We ran PBE0 on Hf1 S8 Si2 Ti1 (I-4m2, no. 119) (uniaxial [100] strain of -2.25%) and found that its theoretical band gap is 2.57 eV.

We ran DFT-HSE06 on Mg1 Pb4 Se5 (Immm, no. 71) and found that its theoretical band gap is 0.86 eV.

We ran GW (G₀W₀@HSE06) on Al1 Au1 S2 (C2/c, no. 15) (-0.75% (001) biaxial strain) and found that its theoretical band gap is 1.53 eV.

In experiments on unstrained CdP2 (P43212), the band gap is 2.06 eV (single crystal, 300 K). We ran GW (G₀W₀@PBE) on orthorhombic CdP2 (uniaxial [010] strain of -0.5%) and found that its theoretical band gap is 2.01 eV.

We ran DFT-HSE06 on PdB (I4/mmm) and found that its theoretical band gap is 0.00 eV.

When As2 Ga3 N1 (P3m1, no. 156) is calculated with WC, the theoretical band gap is 0.00 eV.

In the lab, HfN (Fm-3m) shows a band gap of 0 eV (a metal, no gap). When B1 HfN is calculated with LDA (VWN), the theoretical band gap is 0.00 eV.

When Al2 Nb1 Ti1 (Fm-3m, no. 225) is calculated with SCAN, the theoretical band gap is 0.00 eV.